Calculated properties

## ordered CsAuZn0.5Hg0.5Te2 [C222, No. 21]
r2SCAN+D3(BJ)-ATM results
electron band mass: 0.33 m_e

## ordered In0.8Ga0.2As0.2Sb0.8 [R3m, No. 160]
DFT-LDA results
remark: doubtful: it includes the strain energy of another functional's geometry
formation enthalpy: -0.11 eV atom⁻¹

## ordered GaTe0.5S0.5 [C2/m, No. 12]
SCAN+rVV10 results
hole effective mass mh* harmonically averaged over directions: 0.321 m_e

## B2 RuTi
DFT-LDA results
mean atomic volume: 13.8 Å³/atom
expt.: volume = 14.47 Å³/atom (diffraction)

## ZnCaSi2 [R-3m, No. 166]
GGA-PBEsol results
avg. Fermi velocity vF: 7.096 10⁵ m/s
orientationally averaged unscreened plasma frequency: 6.334 eV
basal-plane Drude plasma energy ħω_p: 7.370 eV
unscreened plasma frequency along c: 3.426 eV
mean ρ0 × λ over crystal directions: 11.20 10⁻¹⁶ Ω m²
product of resistivity and electron mean free path in the ab plane: 8.517 10⁻¹⁶ Ω m²

## delafossite InCuO2, -1.5% uniaxial deformation along [11-20]
r²SCAN results
mean atomic volume: 13.6 Å³/atom
expt.: unstrained InCuO2 (R-3m): volume = 13.60 Å³/atom (diffraction)

## ordered In0.2Al0.8P0.8As0.2 [R3m, No. 160]
AM05 results
remark: doubtful: it includes the strain energy of another functional's geometry
formation enthalpy: -0.43 eV atom⁻¹

## WB2 [R-3m]
HSE12s+SOC results
mean atomic volume: 9.0 Å³/atom
expt.: WB2 (P6/mmm): volume = 8.03 Å³/atom (diffraction)

## Sn2GePb5 [Cmm2]
SCAN+rVV10 results
formation enthalpy: 0.11 eV atom⁻¹

## Au2Ni3Y [P6/mmm, No. 191]
GGA-PBEsol results
C33: 312.1 GPa
C44: 58.45 GPa
Hill-averaged Poisson ratio: 0.315
longitudinal sound speed in the polycrystalline material: 4.625 km s⁻¹
polycrystalline transverse sound velocity: 2.405 km s⁻¹
elastic Debye temperature θD: 320.4 K

## Cu3K3As2 [R-3m, No. 166]
r²SCAN results
one-third of the trace of the high-frequency dielectric tensor: 7.082
long-wavelength index of refraction (isotropic average): 2.661

## Al2MgSe4 [I-42m, No. 121]
GGA-PBEsol results
static dielectric constant: 8.3

## GaTlCu2Se4 [I-42m, No. 121]
GGA-PBEsol results
lowest q = 0 optical phonon frequency ν_opt (minus sign if imaginary): 47.72 cm⁻¹

## CuCs4Br3 [Cmmm, No. 65]
vdW-DF2 results
electron band mass: 0.61 m_e

## ZrRu4Al3 [P4/mmm]
r²SCAN results
D(E) averaged from about 0.2 eV below to about 0.2 eV above EF: 0.695 states/eV per atom

## SnHfSSe3 [Cm]
HSE06+D3(BJ) results
calculated electronic band gap: 0.96 eV

## Au3RbSi [R3m, No. 160], +1% biaxial strain parallel to (11-20)
r²SCAN results
lowest q = 0 optical phonon frequency ν_opt (minus sign if imaginary): 47.08 cm⁻¹

## AuCuCa2N [P4/mmm, No. 123]
BLYP results
calculated electronic band gap: 0.00 eV

## AgCuMgSiSe4 [I-4, No. 82]
DFT-LDA results
formation enthalpy: -0.47 eV atom⁻¹

## SrMg2P2 [P-3m1], +2.4% uniaxial strain along [0001]
GGA-PBEsol results
calculated electronic band gap: 1.35 eV

## SnTiS2Te2 [P3m1, No. 156]
rVV10 results
bulk elastic modulus: 29 GPa

## ZnRuTi2 [P4/mmm, No. 123]
rev-vdW-DF2 results
formation enthalpy: -0.46 eV atom⁻¹

## In3AgP2Te2 [P-4m2, No. 115]
r²SCAN results
electron band mass: 0.05 m_e

## WMnSr2O6 [I4/m, No. 87]
r²SCAN results
remark: not the ground state; doubtful
electron band mass: 0.84 m_e